Calculated properties

CuAlCl4 (I-4)
functional: DFT-HSE06
calculated bandgap: 4.69 eV
measured: CuAlCl4 (P-42c): optical gap = 4.39 eV (powder, diffuse reflectance)

LuNi2Ga (Fm-3m)
functional: DFT-r2SCAN
enthalpy of formation: -0.46 eV per atom

ZnTe grown at 700 °C (anion share 0.3) with P at a doping level of 10^16.6 cm⁻³
functional: VASP (PBEsol)
remark: an upper limit
log10 of the compensating charge density in e/cm³: 12

Mg3BN3 (P4/mmm)
functional: DFT-HSE06
calculated bandgap: 1.26 eV

Ca5Pd2Ge (I4/mcm)
functional: DFT-r2SCAN
mass per unit volume: 3.81 g/cm3
decomposition energy (negative if stable): 29 meV per atom
cohesive energy (E_coh): 3.44 eV per atom
density of states at the Fermi level: 0.51 per eV per atom

CsCl-type CaPd (Pm-3m), (111) surface
functional: r²SCAN+rVV10
work function φ: 3.16 eV

KCd2Zn2P3 (R-3m)
functional: DFT-r2SCAN
enthalpy of formation: -0.36 eV per atom

YTcSi (P4/nmm)
functional: DFT-r2SCAN
V/N: 19.2 Å3/atom